Computed values

Measurements on undoped MgTe (F-43m) find a band gap of 3.5 eV (quoted in the Experimental column of Table 1). Calculations on a vanadium-for-Mg substitution in NiAs-type magnesium telluride (on 1 of 36 sublattice sites) with HSE06 (remark: doubtful) yield a calculated widest gap near the Fermi level of 1.485 eV and a calculated gap between filled and empty levels of 1.485 eV.
With HSE06, we obtain for Ba3Tm2O5Cl2 (I4/mmm) (remark: doubtful) a calculated widest gap near the Fermi level of 5.079 eV.
With HSE06, we obtain for Ag_Lu in fergusonite lutetium orthotantalate (C2/c) (Ag doping level: 25%) a calculated widest gap near the Fermi level of 3.522 eV and a calculated gap between filled and empty levels of 1.439 eV.
With r2SCANh, we obtain for Li2TaNbO6 (P4mm) a calculated widest gap near the Fermi level of 3.341 eV and a calculated gap between filled and empty levels of 3.341 eV.
Calculations on Sn_Zr in lanthanum zirconium oxide pyrochlore (on 1 of 8 sublattice sites) with r2SCAN+rVV10 yield a calculated widest gap near the Fermi level of 4.550 eV and a calculated gap between filled and empty levels of 4.550 eV.
With r²SCAN, we obtain for Se substituting for Te (site 1 of 3) in Zn7S4Te3 (R3m) (1 in 9) a calculated widest gap near the Fermi level of 0.693 eV and a calculated gap between filled and empty levels of 0.693 eV.
With HSE06, we obtain for neutral As_P (site 4 of 6) in trigonal Ga2In2P3As (P3m1) (supercell size: 48 atoms) a calculated widest gap near the Fermi level of 0.968 eV and a calculated gap between filled and empty levels of 0.968 eV.
Calculations on Te_Se (site 1 of 4) in trigonal GeBi4Se7 (P-3m1) (on 1 of 21 sublattice sites) with PBE0-1/3 yield a calculated widest gap near the Fermi level of 1.951 eV and a calculated gap between filled and empty levels of 1.951 eV.
As measured, Cu2CdSnS4 (stannite, I-42m) has a band gap of 1.29 eV (direct). With HSE06, we obtain for orthorhombic Cu2CdSnS4 (copper cadmium tin sulphide) (Pmn21) (remark: doubtful) a calculated widest gap near the Fermi level of 1.266 eV.
Measurements on undoped ZnSnP2 (I-42d) find a band gap of 1.66 eV (298 K, direct). With r²SCAN, we obtain for Au_Sn in chalcopyrite-type zinc tin diphosphide (on 1 of 8 sublattice sites) a calculated widest gap near the Fermi level of 0.855 eV and a calculated gap between filled and empty levels of 0.000 eV.
In the lab, Al2GaN3 (alloy, P63mc) shows a band gap of 4.87 eV (film, optical transmittance and reflectance). Calculations on O_N (next to 5 Al and 1 Ga) in tetragonal Al2GaN3 (P4/nmm) (on 1 of 24 sublattice sites) with SOGGA (remark: doubtful) yield a calculated widest gap near the Fermi level of 1.718 eV.
Measurements on SiO2 (P3221) find a band gap of 9.0 eV (quartz, approximate). Calculations on α-quartz SiO2 (P3221) with revPBE0 yield a calculated widest gap near the Fermi level of 8.647 eV and a calculated gap between filled and empty levels of 8.647 eV.
With HSE06, we obtain for RbKAgP (P21/m) a calculated widest gap near the Fermi level of 1.808 eV and a calculated gap between filled and empty levels of 1.808 eV.
With r²SCAN, we obtain for Ga_Ti in ordered inverse spinel dimagnesium titanate (on 1 of 4 sublattice sites) a calculated widest gap near the Fermi level of 3.541 eV and a calculated gap between filled and empty levels of 0.000 eV.
Calculations on neutral V_O (site 4 of 4) in trigonal SnMg4SiO8 (P3m1) (supercell size: 42 atoms) with HSE06 yield a calculated widest gap near the Fermi level of 3.410 eV and a calculated gap between filled and empty levels of 3.410 eV.
Calculations on monoclinic Zn2HgTe3 (Cm) with LDA yield a calculated widest gap near the Fermi level of 0.248 eV and a calculated gap between filled and empty levels of 0.248 eV.
When undoped GaN (zincblende, F-43m) is measured, the band gap is 3.3 eV (low temperature). With DD-r2SCANH, we obtain for Sc substituting for Ga in zinc-blende GaN (F-43m) (1 in 16) a calculated widest gap near the Fermi level of 3.502 eV and a calculated gap between filled and empty levels of 3.502 eV.
In experiments on Ga0.25Al0.75As (alloy, F-43m), the band gap is 2.0 eV (300 K, indirect, Schottky barrier photoresponse). Calculations on GaAl3As4 (I-42m) with PBEsol yield a calculated widest gap near the Fermi level of 1.363 eV and a calculated gap between filled and empty levels of 1.363 eV.
Calculations on Ge_Al (next to 6 C) in rhombohedral Al2CO (aluminium monoxycarbide) (R-3m) (on 1 of 16 sublattice sites) with LDA yield a calculated widest gap near the Fermi level of 0.503 eV and a calculated gap between filled and empty levels of 0.000 eV.
Calculations on orthorhombic SnCa3F2 (Cmcm) with LDA yield a calculated widest gap near the Fermi level of 1.034 eV and a calculated gap between filled and empty levels of 1.034 eV.
Calculations on As substituting for P in K3CaHP2O8 (C2/m) (1 in 8) with RS-DDH yield a calculated widest gap near the Fermi level of 8.738 eV and a calculated gap between filled and empty levels of 8.738 eV.
With optPBE-vdW, we obtain for I_Te (site 1 of 2) in monoclinic Sn5PbTe6 (C2/m) (on 1 of 18 sublattice sites) (remark: doubtful: the cells may differ in a second way, such as a distortion that only some of them made, so their differences needn't come from the stated change) a calculated widest gap near the Fermi level of 0.434 eV.
In the lab, undoped HfO2 (monoclinic, P21/c) shows a band gap of 5.8 eV. With r²SCAN, we obtain for Te_Hf in tetragonal HfO2 (hafnium(IV) oxide) (P42/nmc) (on 1 of 16 sublattice sites) a calculated widest gap near the Fermi level of 3.807 eV and a calculated gap between filled and empty levels of 3.807 eV.
As measured, undoped Ag2CO3 (monoclinic, P21/m) has a band gap of 2.5 eV. Calculations on Si_C in monoclinic Ag2CO3 (disilver carbonate) (P21/m) (on 1 of 6 sublattice sites) with LDA yield a calculated widest gap near the Fermi level of 0.299 eV and a calculated gap between filled and empty levels of 0.299 eV.